{"formula": "Ni3MgC", "sg": "Pm-3m", "lab value": "band gap = 0 eV (a metal, no gap)", "xc": "GGA-PBEsol", "calculated energy band gap [eV]": 0.00}
{"formula": "SrPt2Al", "sg": "R-3m", "xc": "r2SCAN+SOC", "formation energy from the elements [eV per atom]": -0.94}
{"formula": "LaFeGa₅", "sg": "P4/mmm", "xc": "r²SCAN", "remark": "not the ground state; doubtful; without LO-TO splitting", "ω_max(Γ) [cm⁻¹]": 239}
{"formula": "Na3Ag2AuF6", "sg": "C2/m", "case": "-1.6% biaxial strain in the (001) plane", "xc": "GGA-PBEsol", "min. optical phonon freq. at Γ (imag. as negative) [cm⁻¹]": 41.28, "mean clamped-ion dielectric constant": 3.607, "orientationally averaged refractive index in the long-wavelength limit": 1.899}
{"formula": "YBr2Cl", "sg": "P1", "xc": "HSE06+D3(BJ)", "calculated energy band gap [eV]": 5.03}
{"formula": "ordered W₀.₅Mo₀.₅S₁.₇₅Se₀.₂₅", "sg": "P3m1", "case": "+1.5% isotropic strain within the (0001) plane", "xc": "GFN1-xTB (tight binding)", "remark": "doubtful: it relaxed to a cell whose proportions differ from the given one's by over 8%; without LO-TO splitting", "ω_max(Γ) [cm⁻¹]": 434}
{"formula": "InCuAsO₄", "sg": "I4̄", "xc": "r²SCAN", "remark": "without LO-TO splitting", "ω_max(Γ) [cm⁻¹]": 744}
{"formula": "Hg₆Se₂Te₃S", "sg": "C2", "xc": "rev-vdW-DF2", "formation energy from the elements [eV per atom]": -0.11}
{"formula": "ordered GaSe₀.₅S₁.₅", "sg": "P1", "xc": "r²SCAN", "unit-cell parameter a [Å]": 3.719, "unit-cell parameter b [Å]": 5.977, "unit-cell parameter c [Å]": 6.880, "volumetric mass density [g cm⁻³]": 3.755, "average nearest-neighbor distance ⟨dNN⟩ [Å]": 2.244, "mean interatomic distance between selenium and its 2 nearest neighbouring atoms [Å]": 2.327}
{"formula": "SrZn₂Ge₂", "sg": "C2/m", "xc": "vdW-DF-cx", "density of states within about 0.2 eV of the Fermi energy [states/eV per atom]": 0.150, "direction-averaged ρλ [10⁻¹⁶ Ω m²]": 59.57}
{"formula": "CuRh₂Al₄", "sg": "Cmmm", "xc": "PET-OMat-S (machine-learned potential)", "remark": "without LO-TO splitting", "ω_max(Γ) [cm⁻¹]": 360}
{"formula": "TiRuAuSn", "sg": "I4̄m2", "xc": "PET-OMAD-S (machine-learned potential)", "mean atomic volume [A^3/atom]": 16.2}
{"formula": "LaYCo", "sg": "Immm", "case": "+1.6% axial strain along [100] at fixed cross-section", "xc": "GGA-PBEsol", "density of states within about 0.2 eV of the Fermi energy [states/eV per atom]": 0.970, "strain energy per atom [meV atom⁻¹]": 1.996, "axial stress under uniaxial loading (tensile positive) [GPa]": 1.554}
{"formula": "NaSbOCl₄", "sg": "C2/m", "xc": "LDA", "calculated lowest direct band-gap energy E_dir [eV]": 1.048}
{"formula": "ordered YFe₂Si₁.₅Ge₀.₅", "sg": "Amm2", "xc": "PET-OMat-S (machine-learned potential)", "aggregate shear-wave velocity VS [km s⁻¹]": 3.449, "Debye characteristic temperature from elastic data [K]": 461.5}
{"formula": "ordered Mg₀.₄Hg₀.₆Se₀.₆Te₀.₄", "sg": "R3m", "case": "+3% isotropic strain within the (0001) plane", "xc": "N12", "mean atomic volume [A^3/atom]": 31.6}